Calculated properties

crystal	symmetry	case	theory	result	expt.
tantalum tungsten carbide TaWC<sub>2</sub>	P-6m2, no. 187	-	DFT-PBE	density of states within about 0.2 eV of the Fermi level 0.389 states/eV per atom; mean Fermi velocity 6.420 10⁵ m/s	-
copper zinc sulfide CuZnS<sub>2</sub>	P-4m2, no. 115	-	DFT-PBEsol	density of states within about 0.2 eV of the Fermi level 0.676 states/eV per atom; mean Fermi velocity 3.251 10⁵ m/s	-
hafnium vanadium nitride Hf<sub>2</sub>V<sub>3</sub>N<sub>5</sub>	I4/mmm, no. 139	on the lattice of Hf2Zr3N5	DFT-PBEsol	density of states within about 0.2 eV of the Fermi level 0.850 states/eV per atom	-
SnGe<sub>2</sub>Si<sub>5</sub>	P3m1, no. 156	-	GFN1-xTB (tight binding)	density of states within about 0.2 eV of the Fermi level 0.101 states/eV per atom	-
zirconium niobium oxide ZrNbO<sub>4</sub>	P-4m2, no. 115	-	vdW-DF-cx	density of states within about 0.2 eV of the Fermi level 0.650 states/eV per atom	-
YCo5	P6/mmm	-	WC	density of states within about 0.2 eV of the Fermi level 1.547 states/eV per atom; spin polarisation near the Fermi level -75.71 %; largest spin moment on one atom 1.434 μB	ordered moment 1.72 μB (for Co, polarized neutron diffraction)
Ni<sub>2</sub>InAl intermetallic	P4/mmm, no. 123	-	DFT-PBE	density of states within about 0.2 eV of the Fermi level 0.447 states/eV per atom; mean Fermi velocity 6.950 10⁵ m/s	-
Ru<sub>4</sub>GeSi	P-6m2, no. 187	at 6 GPa	revPBE	density of states within about 0.2 eV of the Fermi level 1.390 states/eV per atom	-